| formula | space group | case | experiment | theory | remark | volume [Å³/atom] |
|---|---|---|---|---|---|---|
| VPd3 | P63/mmc | - | VPd3 (I4/mmm): volume 14.34 Å³/atom (diffraction) | hybrid DFT (HSE06) | doubtful | 14.8 |
| trigonal Mo$_2$TiS$_8$ | P$\bar{3}$m1 | - | - | HSE06+D3(BJ) | - | 21.9 |
| trigonal CoRuAcO$_6$ | P$\bar{3}$1c | - | - | DFT (r2SCAN) | - | 13.1 |
| NaCoRhF6 | P312 | - | - | DFT (r2SCAN) | - | 12.8 |
| tetragonal SiGe$_7$ | P$\bar{4}$m2 | +1.5% [001] uniaxial strain | - | DFT (PBEsol) | - | 22.7 |
| triclinic PdCo$_3$Fe | P$\bar{1}$ | ordering with P$\bar{1}$ symmetry, 75% of pairs unlike | - | EAM (force field) | - | 12.1 |
| orthorhombic SeO$_2$ | P2$_1$2$_1$2$_1$ | - | SeO2 (P42/mbc): volume 14.75 Å³/atom (286 K, diffraction) | rev-vdW-DF2 | - | 14.5 |
| Zn2Hg3SeTe4 | Immm | - | - | PET-OMat-S (machine-learned potential) | - | 26.2 |